ZrNi4Ag in F-43m
functional: DFT-r2SCAN
computed band gap: 0.00 eV

orthorhombic Ag$_{2}$NaKGeS$_{4}$ in F222
functional: DFT-HSE06
computed band gap: 2.54 eV

monoclinic Sr$_{3}$Zr$_{4}$SnAs$_{8}$O$_{32}$ in C2, no spin
functional: r²SCANh
computed band gap: 4.56 eV

rhombohedral InMg$_{2}$SbO$_{6}$ in R3
functional: DFT-HSE06
computed band gap: 4.16 eV

tetragonal MnTl$_{2}$Cl$_{4}$ in I4/mmm
functional: r²SCAN+rVV10
computed band gap: 3.15 eV

Cu2Sb-type MnAlGe in P4/nmm
functional: DFT-r2SCAN
computed band gap: 0.00 eV
measured: band gap = 0 eV (metallic, no gap)

orthorhombic YSbSe$_{3}$ in Pnma
functional: DD-RSH-CAM with spin-orbit coupling
computed band gap: 1.43 eV

Ti2Cr2C3 in R-3m
functional: DFT-r2SCAN
computed band gap: 0.00 eV

cubic Sn$_{8}$PdSr$_{7}$F$_{48}$ in Fm$\bar{3}$m
functional: r²SCAN0
computed band gap: 6.08 eV

monoclinic CuBaSiTe$_{3}$ in Pc
functional: DD-r²SCANH with spin-orbit coupling
computed band gap: 2.29 eV
measured: CuBaSiTe3 (monoclinic): band gap = 1.65 eV

hexagonal Sn$_{6}$SiO$_{8}$ in P6$_{3}$mc
functional: DFT-HSE06
computed band gap: 2.54 eV

tetragonal AgNaF$_{4}$ in I4/mcm
functional: DFT-HSE06
computed band gap: 3.41 eV

Cu2HfSe3 in Cc
functional: DFT-r2SCAN
computed band gap: 0.99 eV

rhombohedral ordered ZnSe$_{0.8}$S$_{0.2}$ in R3m
functional: DD-RSH-CAM with spin-orbit coupling
computed band gap: 2.94 eV
measured: ZnSe0.8S0.2 (P63mc): band gap = 2.84 eV (nanostructure, UV-vis absorption edge)

Sb8Te3S9 in P-1
functional: HSE06+D3
computed band gap: 1.34 eV

monoclinic BiErBa$_{2}$O$_{6}$ in C2/m
functional: DFT-HSE06
remark: 4f levels left out
computed band gap: 3.83 eV

trigonal Ga$_{35}$BiSe$_{36}$ in P3m1
functional: HSE06+D3
computed band gap: 1.29 eV

orthorhombic Ba$_{2}$GeN in Pnma
functional: DFT-HSE06
computed band gap: 0.00 eV

orthorhombic Sr2Si in Pnma
functional: an optimally tuned hybrid with spin-orbit coupling
computed band gap: 0.72 eV

tetragonal CdSiP$_{2}$ in I$\bar{4}$2d
functional: DFT-HSE06
computed band gap: 2.02 eV
measured: band gap = 2.2 eV

La4Nd4O7S4 in Cm
functional: DFT-r2SCAN
remark: 4f levels left out
computed band gap: 0.52 eV

orthorhombic Sn$_{2}$WTh in Pnma
functional: r²SCAN+rVV10
computed band gap: 0.00 eV

monoclinic NbCuO$_{3}$ in C2/m
functional: DFT-HSE06
computed band gap: 2.21 eV
measured: band gap = 1.89 eV (powder, diffuse reflectance)

monoclinic NbMnLaSrO$_{6}$ in Pc
functional: DFT-HSE06
computed band gap: 3.30 eV

cubic WMgSr$_{2}$O$_{6}$ in Fm$\bar{3}$m
functional: DFT-HSE06
computed band gap: 4.32 eV
measured: WMgSr2O6 (I4/m): optical gap = 3.6 eV (onset of absorption, approximate)

trigonal GaInAg$_{2}$O$_{4}$ in P$\bar{3}$m1
functional: DD-r²SCANH with spin-orbit coupling
computed band gap: 2.26 eV

tetragonal Cu$_{2}$S in P4$_{3}$2$_{1}$2
functional: DFT-HSE06
computed band gap: 1.47 eV
measured: Cu2S (P21/c): band gap = 1.2 eV (indirect)

tetragonal AlCuTe$_{2}$ in I$\bar{4}$2d
functional: DFT-HSE06
computed band gap: 2.27 eV
measured: band gap = 2.06 eV

double perovskite WMgCa$_{2}$O$_{6}$
functional: DFT-HSE06
computed band gap: 4.94 eV

tetragonal MgRb$_{2}$Cl$_{4}$ in I4/mmm
functional: DFT-HSE06
computed band gap: 6.36 eV

hexagonal AlAuSc in P$\bar{6}$2c
functional: r²SCAN+rVV10
computed band gap: 0.00 eV

Co3Pt2Ga8 in Cmmm
functional: DFT-r2SCAN
computed band gap: 0.00 eV